Calculated properties

Crystal  Symmetry  System  Theory  Remark  Result  experimental value
aqueous-phase scission of the silicon–oxygen bond in Si(OSiH₃)(OH)₂-OSiH₃ (a molecular model for SiO₂) by HF  -  associative pathway, 4 additional explicit waters, etchant concentration 1 mol/L  r²SCAN-D4/SMD//B3LYP-D4  this method missed its lab check  Gibbs free energy of the reactant complex relative to the separated reactants at 25 °C 11.2 kJ/mol; ΔG_TS1 relative to the sum of the isolated reactants (Si–F bond making, T = 25 °C) 50.0 kJ/mol; Gibbs energy change from the separated reactants to the first intermediate (adduct) at 25 °C 33.3 kJ/mol; G_rel of intermediate 2 (adduct, 25 °C, reference: reactants at infinite separation) 40.7 kJ/mol; free energy of adduct intermediate IM3 with respect to the isolated reactants at 25 °C 40.0 kJ/mol; relative Gibbs energy of the post-reaction complex (25 °C, separated reactants as zero) 11.6 kJ/mol  -
the product complex of the gas-phase reaction SiCl3(CH2CH2CH3) + Si(O)(OSiH3)3 → SiCl3(CH2CHCH3) + Si(OH)(OSiH3)3  -  doublet; second reactant: a molecular model of a non-bridging oxygen, which is an Si-O radical; surface modeled: silica  PBE0-D3(BJ)//ωB97X-D3(BJ)  not checked against measurements  H − H(separated reactants) at 298 K -136.8 kJ/mol  -
aqueous-phase scission of the silicon–oxygen bond in Si(OH)₂F-OSi(OH)₃ (a molecular model for SiO₂) by H₂SO₄  -  3 more waters included explicitly, 1 mol dm⁻³ etchant with its components already associated, proceeds associatively  ωB97M-V/C-PCM//B3LYP-D4  this method missed its lab check  Gibbs free energy barrier at 25 °C (largest rise from the reactants or any preceding minimum) 71.7 kJ/mol; log10 of the Eyring rate constant per bond (s⁻¹) at 25 °C and 1 M preassociated etchant 0.2  -
orthorhombic ScGe (scandium monogermanide)  No. 63  lattice parameters ordered b > a > c  RPBE  -  cell parameter a 4.066 Å; unit-cell parameter b 10.226 Å; lattice parameter c 3.820 Å  a = 4.007, b = 10.06, c = 3.762 Å (powder, diffraction, on the paper's own axes)
cubic Si (elemental silicon)  No. 227  substitutional C on the Si site at the 30° Shockley partial dislocation, Burgers vector 1/6⟨112⟩, line along ⟨110⟩, glide plane (111), core structure: glide set, with its core atoms paired along the line, one defect per 15.4 Å of line  r2SCAN  this method missed its lab check  Eb to the dislocation (Eb > 0 attractive), EF − E_VBM = 0.14 eV 0.64 eV; Eb to the dislocation (Eb > 0 attractive), EF − E_VBM = 0.73 eV 0.64 eV  -
amorphous-phase InGaZnO₄  -  O atom (bonded to 1 Ga and 2 Zn; 3.22 Å from the defect) at an O vacancy (charge +2; the missing O was bonded to 2 In and 1 Zn; nearest metals Zn at 2.0 Å, In at 2.1 Å, In at 2.3 Å, Zn at 2.7 Å and Zn at 3.1 Å)  r2SCAN  not checked against measurements; a learned potential made the glass; without the cell's charged background, about 0.2 eV higher per unit of positive charge; with the core hole its sign may differ  initial-state chemical shift of the O 1s binding energy from its mean in the defect-free film -0.03 eV; initial-state O 1s core-level binding energy shift relative to the same atom in the defect-free structure 0.15 eV  -
gaseous Ir(thd)(CO)  -  name: carbonyl(2,2,6,6-tetramethyl-3,5-heptanedionato)iridium  r²SCAN-D4//ωB97X-D3(BJ)  not checked against measurements; an electronic state is unsure  vertical photodetachment energy of the anion 2.34 eV  -
one Au atom on freestanding graphene with a single C vacancy surrounded by 3 substitutional N atoms in place of its rim atoms  -  -  HSE06+rVV10 on r²SCAN+rVV10 geometries  the same calculation in r2SCAN+rVV10 missed its lab check  maximum binding energy over all sites, relative to the free atom (positive = bound) 1.56 eV; saddle-point energy for passing through, measured from the free-atom limit 2.48 eV; relative energy of the deepest site (zero: adatom on pristine sheet) -1.26 eV; ΔETS for passing through the sheet (ref. adatom on pristine sheet) 2.79 eV  -
NH₃* → NH₂* + H* on acac-precovered Ru(0001) (1.9 acac/nm²)  -  1.59 nm² cell, acac: acetylacetonate  harmonic transition-state theory on r²SCAN+rVV10//rev-vdW-DF2  the same calculation in rev-vdW-DF2 missed its lab check on clean surfaces' barriers; the barrier may be too high, as the path starts above the reactants' lowest state  log10 k_fwd (s⁻¹) at 200 °C -2.9; log10 k_fwd (s⁻¹) at 300 °C 0.1; log10 k_fwd (s⁻¹) at 400 °C 2.2; log10(k_rev/s⁻¹) at 300 °C, per site at unit coverages 1.0  -
Si–N bond cleavage by HF at SiF₂-NH in the SiF₂NH(SiH₂NH)₂ ring (silicon nitride cluster model) in aqueous solution  -  associative pathway, 3 additional explicit waters, etchant concentration 1 mol/L  LC-ωPBE-D3(BJ)/SMD//B3LYP-D4  this method missed its lab check  free energy of adduct intermediate IM3 with respect to the isolated reactants at 25 °C -6.1 kJ/mol; relative Gibbs energy of TS4 (Si-N bond breaking, 25 °C, separated reactants set to zero) 8.0 kJ/mol; relative Gibbs energy of the post-reaction complex (25 °C, separated reactants as zero) -59.7 kJ/mol  -
amorphous In-Ga-Zn oxide (In:Ga:Zn = 4:2:3)  -  O atom (bonded to 2 In and 1 Ga; 3.22 Å from the defect) at interstitial H (charge -1; as a hydroxyl; nearest metals Ga at 2.4 Å, Zn at 2.6 Å, Zn at 2.8 Å, In at 2.9 Å and Ga at 3.0 Å)  r2SCAN  such values missed their lab check; a learned potential made the glass; metals trap two of the electrons, and in HSE06 such forms are almost never as stable as charge +1  ¹⁷O C_Q 4.58 MHz; asymmetry ηQ of the quadrupole coupling tensor 0.27  -
the gas-phase dissociative electron attachment e⁻ + HfCp(NMe2) → HfCp⁻ + NMe2  -  -  B2GP-PLYP-D3(BJ)//ωB97X-D3(BJ)  not checked against measurements; spin-contaminated  thermodynamic energy threshold E_thr at 0 K 3.68 eV  -
fluorinated bixbyite In₂O₃(111) (3.4 bridging F/nm²) after adsorption of 1.1 HF/nm²  -  reaction HF(g) → HF(surface, split or whole), surface unit cell of 1.78 nm²  RPBE//r²SCAN+rVV10  not checked against measurements; a rebuilt layer, which a real surface needn't reach  ΔEr averaged over coverage from 0 to this value -0.55 eV; mean reaction energy between 0.6 nm⁻² and this coverage -0.43 eV  -
3C-carborundum  -  beryllium-on-silicon substitution  G₀W₀@r²SCAN + r²SCAN relaxation energies  not converged with the cell's size; not checked against measurements  (1-/2-) defect level above the top of the valence band 1.33 eV  SiC (phase not stated): defect level above the valence band 0.42 eV (for Be, Hall mobility, acceptor, one of two levels of double acceptor, simplified analysis, Hall measurements)
bulk CuCl  F-43m  etch reaction CuCl(s) + CNCH3(g) → CuCl(CNCH3)(g)  rev-vdW-DF2//r²SCAN+rVV10  only r2SCAN+rVV10 has a lab check's verdict  overall energy of reaction per atom etched -0.31 eV  -
N dangling bond (backed by two Ga and one Al) near the interface of Si₃N₄ on the polar faces of Al₀.₂₅Ga₀.₇₅N  -  0.8 Å into the Al0.25Ga0.75N from interface 2, the N face, (000-1), of Al0.25Ga0.75N against Si3N4, total charge +1, reaction: N-H + H on an anion → bare N + H2  HSE06  one path at one site in one model; an end point may not be fully relaxed; more than one step, with one saddle converged; a lower spin state wasn't relaxed; not checked against measurements  transition-state energy relative to an isolated neutral dangling bond, gas-phase H₂ and a hole at the valence-band maximum of Al₀.₂₅Ga₀.₇₅N -0.21 eV  -